At the PBEsol level, Ba2LaTaO6 (P21/c) shows a theoretical smallest direct gap of 3.697 eV. At the SOGGA level, Ag5PO4F2 (#38) shows a volume of 13.3 Å³/atom. According to LDA, beta-acetonitrile (C2H3N) (#36) has a theoretical smallest direct gap of 6.660 eV. According to r²SCAN+D3(BJ), C14H9I (#62) (at 3 GPa) has a lattice constant a of 22.52 Å, a lattice constant b of 8.955 Å, a lattice constant c of 4.581 Å, a density of 2.186 g/cm³, a mean distance to the nearest neighbour of 1.172 Å and a shortest distance from H to its first shell of neighbours of 1.078 Å. In the lab, C14H9I (Pnma) shows a = 23.161, b = 9.844, c = 4.833 Å (293 K, diffraction, on the paper's own axes). According to r²SCAN, Mg2PdAl (P4/mmm) (-2.4% uniaxial strain along [100]) has a density of states within about 0.2 eV of the Fermi level of 0.319 states/eV per atom, a mean Fermi velocity of 9.538 10⁵ m/s, an energy relative to the unstrained cell of 0.927 meV/atom and a uniaxial stress, positive in tension of -0.624 GPa. At the r²SCAN level, CuAgAl2Te4 (#40) shows a density of 5.218 g/cm³, a mean distance to the nearest neighbour of 2.600 Å, a lattice constant a of 8.717 Å, a lattice constant b of 8.715 Å and a lattice constant c of 12.33 Å. At the rev-vdW-DF2 level, CaMgPF (#129) shows a theoretical band gap of 1.60 eV. At the WC level, NbAg2 (#71) shows a lowest optical phonon at the zone centre (negative if imaginary) of 94.99 cm⁻¹. At the r²SCAN+SOC level, cubic Nb3Sn (under biaxial strain of -1% in the (110) plane) (remark: doubtful: the cells may differ in a second way, such as a distortion that only some of them made, so their differences needn't come from the stated change) shows a density of states within about 0.2 eV of the Fermi level of 1.252 states/eV per atom. At the PBEsol level, ordered Mg0.5Hg0.25Zn0.25Se (#160) (remark: without LO-TO splitting) shows a highest zone-center phonon of 314 cm-1. At the LDA level, Ga2AlN3 (Cm) (Cm order with 44% unlike pairs) shows a formation energy of -1.13 eV/atom. At the LDA level, ε-FeSi (P213) shows a lowest optical phonon at the zone centre (negative if imaginary) of 215.2 cm⁻¹.